Calculated properties

crystal, space group, system, theory, remark, result, expt.
Zr3Ti2Si3, P63/mcm, -, PBE, -, E_form -0.9 eV atom⁻¹, -
HfO2, I41/amd, on the lattice of TiO2, LDA, -, calculated band-gap energy 4.1 eV, unstrained HfO2 (phase not stated): band gap = 5.9 eV
WMoS4, P-3m1, -1% biaxial strain in the (0001) plane, PBE0@PBE, -, calculated min. direct gap 3.049 eV, "unstrained Mo0.5W0.5S2 (alloy, 2H, P63/mmc): smallest direct gap = 1.94 eV (80 K, reflectance spectroscopy)"
KLaSn2O6, P4/mmm, -, r2SCAN, -, volume per atom 13 A^3/atom, -
4H-Ge, -, "+3% biaxial strain in the (10-10) plane, other dimensions held", Tersoff (force field), -, "strain energy 22.66 meV atom⁻¹; average in-plane normal stress (+ tensile, − compressive) 4.998 GPa", -
Ca2SnSb, Amm2, +2.4% biaxial strain in the (010) plane, LDA, -, volume per atom 29 A^3/atom, -
W5MoN6, Pmm2, +0.75% shear strain between [010] and [001], PET-OMAD-S (machine-learned potential), -, strain energy 0.237 meV atom⁻¹; shear stress 0.780 GPa, -
ordered Hf0.5Zr0.5VSiGe, Pmm2, -2.25% uniaxial strain along [001], PBEsol, -, maximum first-shell bond length around zirconium 2.925 angstrom; mean transverse normal strain 0.795 %, -
MgO, Fm-3m, -, GW (G0W0@PBE), -, calculated min. direct gap 7.300 eV, band gap = 7.8 eV (direct)
Y2In2AlN5, Imm2, at 6 GPa, PET-MAD-S 1.6 (machine-learned potential), -, volume per atom 12 A^3/atom, -
YScIn2N4, Pmm2, -, optB88-vdW, -, conduction-band effective mass 0.19 mₑ, -
orthorhombic CsPbBr3, -, +2.4% biaxial strain in the (001) plane, PET-OMAD-S (machine-learned potential), -, "strain energy 3.079 meV atom⁻¹; average in-plane normal stress (+ tensile, − compressive) 0.540 GPa", -
PbS, Cmcm, on the lattice of SnS, PBE, doubtful, calculated min. direct gap 0.884 eV, "unstrained PbS (rocksalt, Fm-3m): smallest direct gap = 0.41 eV (300 K)"
wurtzite LiCl, -, at 2 GPa, r2SCAN, -, volume per atom 19 A^3/atom, LiCl (Fm-3m) at ambient pressure: volume = 17.00 Å³/atom (diffraction)
Sn6C5Ge, P3m1, at 4 GPa, PBEsol, -, density of electronic states g(E) within roughly 0.4 eV on either side of the Fermi level 0.157 states/eV per atom, -
HfZr2TiO8, P-42m, +1.5% uniaxial strain along [001], SevenNet-l3i5 (machine-learned potential), -, "strain energy 2.104 meV atom⁻¹; uniaxial stress (+ tensile, − compressive) 3.970 GPa", -
VSe, Cmcm, +3% biaxial strain in the (001) plane, HSE06, -, total magnetic moment per atom 0.0 μ_B/atom, -
Bi3SbTe6, -, "sheet, -1.2% uniaxial strain along a shortest lattice vector", CHGNet 0.3.0 (machine-learned potential), -, strain energy 0.210 meV atom⁻¹; uniaxial stress (tension positive) -0.157 N/m, -
ordered Cu2Ge0.5Si0.5O4, I-4, -, r2SCAN, -, density of electronic states g(E) within roughly 0.4 eV on either side of the Fermi level 0.377 states/eV per atom; electron spin polarization in an energy window around E_F -89.80 %; max. atomic spin moment m_s 0.665 μB, -
SnGeO2, P4mm, -, LDA, -, calculated min. direct gap 1.712 eV, -
ordered Sn0.25Ge0.5Si0.25O2, P2/m, -, MACE-MPA-0 (machine-learned potential), -, bulk modulus 212 GPa, -
SrLuMn4O7, Cc, -, PBE+U, -, unit-cell edge length a 6.166 angstrom; b-axis length 11.19 angstrom; length of lattice vector c 10.33 angstrom; lattice angle β of the conventional cell 90.40 °, -
hexagonal CdTe, -, -, PBE+rVV10L, -, "C33 65.50 GPa; C44 10.12 GPa; VRH Poisson's ratio 0.356; speed of sound (longitudinal, polycrystalline) 3.101 km s⁻¹; transverse elastic wave velocity in the polycrystal 1.467 km s⁻¹; Θ_D (elastic) 149.6 K", "CdTe (F-43m): longitudinal speed of sound = 3.08 km/s, Debye temperature = 160 K (calorimetric, limit T to 0 K); CdTe (zincblende, F-43m): Poisson's ratio = 0.41, transverse speed of sound = 1.7 km/s (300 K)"
Ge2Au2Te5, P-3m1, on the lattice of Ge2V2Te5, HSE06, -, calculated band-gap energy 0.0 eV, -